formula	space group	system	theory	remark	electron affinity [eV]	measured
orthorhombic ClO2SbSr(100) slab	Cmcm	film thickness 8.5 Å	DFT (r2SCAN)	-	3.92	-
hexagonal Se2Zr	P6_3mc	nanosheet, 3-layer	HSE06+D3	doubtful	5.08	Se2Zr (P-3m1): electron affinity 5.02 eV ((001) face, photoemission threshold minus known band gap)
monoclinic Bi2FeHfO6(010) slab	P2_1/c	film thickness 6.0 Å	DFT (r2SCAN)	-	3.48	-
monoclinic Pb5S6Sn(010) slab	C2/m	film thickness 18.7 Å	hybrid DFT (HSE06)	-	3.78	-
CsRhSe2	R3m	(11-20) surface, 7.8 Å film	MS-PBEl	-	2.30	-
FrCdP	P4/nmm	(100) surface, 15.7 Å film	HSEsol+SOC	-	2.58	-
trigonal Cl6PuRb2(10-10) slab	P-3m1	film thickness 6.3 Å	DFT (PBEsol)	-	4.74	-
cubic SiSn(001) slab	I2_13	H-passivated thin film, t = 3.6 Å	DFT-LDA	-	3.29	-
CdZn3S4	R3m	(11-20) surface, 9.6 Å film	hybrid DFT (HSE06)	-	3.49	-
In3SeF7	-	sheet	r²SCAN+rVV10	doubtful	4.29	-
orthorhombic N4SiSnZn2(110) slab	Pmn2_1	film thickness 8.4 Å	r²SCAN+D3(BJ)-ATM	-	3.99	-
rhombohedral AuCsF6(11-20) slab	R-3m	film thickness 4.0 Å	hybrid DFT (HSE06)	-	5.44	-
Pt2S3Se	-	neutral sulfur-on-selenium antisite in a sheet, periodic cell with 36 atoms	DFT (PBEsol)	doubtful	4.51	-
tetragonal N2SrTi(100) slab	P4/nmm	film thickness 5.8 Å	DFT (PBEsol)	-	1.89	-
monoclinic O4SrTe(001) slab	C2/c	film thickness 8.2 Å	DFT-LDA	-	4.81	-
monoclinic CaSe3Sn2(010) slab	C2/m	film thickness 19.0 Å	r²SCAN+rVV10	-	4.49	-
FrCdI3	C2/m	(001) surface, 18.2 Å film	hybrid DFT (HSE06)	-	2.59	-
KNaTl2O2	Cm	(010) surface, 7.1 Å film	DFT (PBEsol)	-	2.32	-
tetragonal Pb3SeSn2Te4(110) slab	I4/mmm	film thickness 9.5 Å	DFT (r2SCAN)	-	3.73	-
Br2FY	-	iodine incorporated on the bromine sublattice in a sheet, 1 out of 18	GAM	-	3.61	-
cubic Ra2Si(110) slab	Fm-3m	film thickness 11.4 Å	HLE17	-	2.47	-
trigonal MgO3Zn2(10-10) slab	P-3m1	film thickness 5.2 Å	DFT (r2SCAN)	-	4.70	-
trigonal AsIn4P3(11-20) slab	P3m1	film thickness 6.3 Å	hybrid DFT (HSE06)	-	3.97	-
tetragonal AuC2Rb(110) slab	P4/mmm	film thickness 9.5 Å	DFT-LDA	-	2.62	-
cubic BaF6Si(110) slab	Fm-3m	film thickness 12.1 Å	DFT (PBEsol)	-	2.24	-
monoclinic Al2In2PSb3(010) slab	Cm	film thickness 8.7 Å	BEEF-vdW	-	4.08	-
I6Li2Te	-	antimony incorporated on the tellurium sublattice in a sheet, 1 out of 7	DFT (PBEsol)	-	5.98	-
CaSnO3	R-3	(11-20) surface, 11.0 Å film	SCAN+rVV10	-	3.71	-
MoS4W	-	neutral molybdenum vacancy in a sheet, periodic cell with 24 atoms	rSCAN	-	5.73	-
tetragonal AgGaMg2S4(100) slab	I-42m	film thickness 8.5 Å	DFT (PBEsol)	-	4.67	-
orthorhombic BiO5RbSr2(100) slab	Immm	film thickness 6.3 Å	HISS+SOC	-	2.41	-
ClOSc	-	nanosheet	DFT (r2SCAN)	-	3.91	-